{"formula": "Pd₂Ni₂GeSi₃", "sg": "Pm", "xc": "PW91", "average volume per atom [Å3/atom]": 14}
{"formula": "V₂Sn₃S₈Se₂", "sg": "P3m1", "case": "-3% biaxial strain parallel to (0001)", "xc": "PBE+D3(BJ)", "D(E) averaged from about 0.4 eV below to about 0.4 eV above EF [states/eV per atom]": 0.364, "spin polarisation near the Fermi level [%]": 63.72, "maximum site-projected spin moment [μB]": 1.160, "strain energy [meV atom⁻¹]": 16.88, "average in-plane normal stress (+ tensile, − compressive) [GPa]": -4.782}
{"formula": "NiRuAl₆", "sg": "P6̄m2", "xc": "PBE", "D_calc [g/cc]": 4.437, "⟨dNN⟩ [Å]": 2.491, "cell parameter a [Å]": 4.238, "unit-cell parameter c [Å]": 7.740, "⟨dNN⟩ (Ru site, 11-fold coordination) [Å]": 2.650}
{"formula": "CdZnTe₂", "sg": "P3m1", "xc": "PW91", "elastic stiffness constant C33 [GPa]": 71.43, "elastic stiffness constant C44 [GPa]": 12.92, "Poisson's ratio from the Hill-averaged bulk and shear moduli": 0.332, "vL (polycrystal) [km/s]": 3.263, "polycrystalline transverse sound velocity [km/s]": 1.635, "θD from elastic constants [K]": 169.4}
{"formula": "B2 HfRu", "sg": "Pm-3m", "xc": "PBE", "calculated band gap [eV]": 0.0}
{"formula": "LuNi2Si2", "sg": "I4/mmm", "case": "on the lattice of HfNi2Si2", "xc": "PBE", "⟨dNN⟩ [Å]": 2.387, "⟨dNN⟩ (Lu site, 16-fold coordination) [Å]": 2.981}
{"formula": "Lu2PN", "sg": "P4/mmm", "xc": "PBE", "calculated band gap [eV]": 0.0}
{"formula": "GaAlN2", "sg": "Cm", "case": "Cm order with 56% unlike pairs", "xc": "PBE", "cell parameter a [Å]": 11.66, "unit cell dimension b [Å]": 3.172, "unit-cell parameter c [Å]": 7.520, "D_calc [g/cc]": 4.626, "⟨dNN⟩ [Å]": 1.918, "β angle of the conventional unit cell [°]": 105.0}
{"formula": "Li₂AuBi", "sg": "Fm3̄m", "xc": "RPBE", "calculated band gap [eV]": 0.0}
{"formula": "1T-tantalum disulfide", "case": "+1% [11̄00] uniaxial strain", "xc": "PBE+D3(BJ)", "D(E) averaged from about 0.2 eV below to about 0.2 eV above EF [states/eV per atom]": 0.480, "average Fermi velocity [10⁵ m/s]": 5.470, "strain energy [meV atom⁻¹]": 1.020, "uniaxial stress (+ tensile, − compressive) [GPa]": 1.648}
{"formula": "LiSrZrNbO₆", "sg": "F4̄3m", "xc": "PBEsol", "average volume per atom [Å3/atom]": 13}
{"formula": "Sr₂TiSnO₆", "sg": "P4/mmm", "xc": "PBEsol", "ΔHf [eV atom⁻¹]": -2.8}
{"formula": "TaNbW2", "sg": "P2/m", "xc": "LDA", "D(E) averaged from about 0.4 eV below to about 0.4 eV above EF [states/eV per atom]": 0.685}
{"formula": "BaCaZr2O6", "sg": "Cmmm", "xc": "PBE", "remark": "doubtful: it includes the strain energy of another functional's geometry", "ΔHf [eV atom⁻¹]": -3.2}
{"formula": "CuCrS2", "sg": "R3m", "xc": "PBE", "maximum site-projected spin moment [μB]": 2.661, "lab value": "ordered moment 2.37 μB (for Cr, by neutron diffraction)"}
{"formula": "Hf₅Se₇Te₃", "sg": "P3m1", "case": "+1.12% shear, axes [112̄0] and [0001]", "xc": "vdW-DF-cx", "D(E) averaged from about 0.4 eV below to about 0.4 eV above EF [states/eV per atom]": 0.176}